formula	symmetry	system	functional	result	lab value
AuH2Pb4Rb3	Cm, monoclinic	-	HSE06 hybrid DFT	computed min. direct gap 0.59 eV	-
La3Ni20Sb6	Fm-3m, cubic	element: La	a learned potential, harmonic, on a structure that the potential relaxed and DFT didn't	frequency of the softest zone-centre optic mode with a machine-learning interatomic potential (negative when imaginary) -80 cm-1; MLIP highest zone-center phonon frequency without the non-analytical correction 285 cm-1; lowest phonon frequency at cell-doubling wavevectors from a machine-learning potential (negative if imaginary) -94 cm-1; largest imaginary phonon frequency from a machine-learning potential (given as negative, 0 if none) -94 cm-1; highest phonon frequency from a machine-learned interatomic potential 290 cm-1	-
As3RbZn4	P4/mmm, tetragonal	-	r2SCAN meta-GGA	mean atomic volume 22 A^3/atom	volume 22.52 Å³/atom (200 K, diffraction)
Na2ZrCl6	P21/c	-	r2SCAN+rVV10	mean atomic volume 24 A^3/atom	-
TlClO2	Cmcm	-	DD-r2SCANH with spin-orbit coupling	offset of the lowest direct gap above the band gap computed with DD-r²SCANH 0.86 eV	-
GaO3Sc	R3m, rhombohedral	-	DD-r2SCANH with spin-orbit coupling	offset of the lowest direct gap above the band gap computed with DD-r²SCANH 0.00 eV	-
GaNi	P2_13, cubic	-	PBEsol, at 300 K with vibrations	V(300 K) from PBEsol including phonons 12.31 A^3/atom	GaNi (Pm-3m): volume 12.02 Å³/atom (diffraction)
I2O5	C2	-	GGA-PBEsol	computed band-gap energy 2.6 eV	-
NaO4ScZn2	R-3m, rhombohedral	temperature: 300, carriers: electrons, doping: 19	r2SCAN meta-GGA	electron drift mobility along the second-best axis at T = 300 K from AMSET 159 cm²/(V s); relative contribution of polar optical phonons to electron scattering in the pure crystal at 300 K 98 %; polar optical phonon scattering rate of electrons in the pure crystal at 300 K 33.7 per ps; μe (n = 10¹⁹ cm⁻³, 300 K, AMSET) 110 cm²/(V s); electrical conductivity at an electron concentration of 10¹⁹ cm⁻³ and 300 K (AMSET) 176 S/cm; deformation potential Ξ of the conduction band 4.4 eV	-
As2Th	Pnma, orthorhombic	-	r2SCAN+rVV10	negative of the ratio of the real to the imaginary part of the permittivity at 1064 nm 0.00; R at 1064 nm 48 %; visible light transmittance of a film 10 nm thick 17 %; reflectance contrast between polarisations at 1064 nm 16 points	-
Nb4NiP	P4/mcc, tetragonal	-	r2SCAN meta-GGA	charge-current spin polarization Pj (majority spin positive) 0.0 %; min. plasma freq. over all directions 2.62 eV; largest principal value of the plasma frequency tensor 3.51 eV; ρλ figure of merit 16.1 10⁻¹⁶ Ω m²; resistivity–mean free path product along the most favorable axis 11.9 10⁻¹⁶ Ω m²; ρλ figure of merit along the least favorable axis 19.6 10⁻¹⁶ Ω m²	-
NaPtP	P213	-	r2SCAN meta-GGA	electrical resistivity at 300 K 47 micro-ohm cm	-
MoTcAl2Si2	P4mm	-	r2SCAN meta-GGA	mean atomic volume 14 A^3/atom	-
In3Li	Pm-3m, cubic	-	r2SCAN+rVV10	photon-energy span of the hyperbolic band 0.00 eV; chroma 2; CIE L* 95; a* value -1; CIE 1976 colour parameter b* 2; minimum ħω_p over polarizations 9.02 eV	-
D022 TaPd3	I4/mmm	-	r2SCAN meta-GGA	r2SCAN logarithmically averaged phonon energy ħω_log 15.2 meV; twice the first moment of the Eliashberg function α²F(ω) 51 meV²	-
Cl2Yb	Pnnm, orthorhombic	-	r2SCAN meta-GGA	mean atomic volume 28 A^3/atom	Cl2Yb (Pbca): volume 25.61 Å³/atom (diffraction)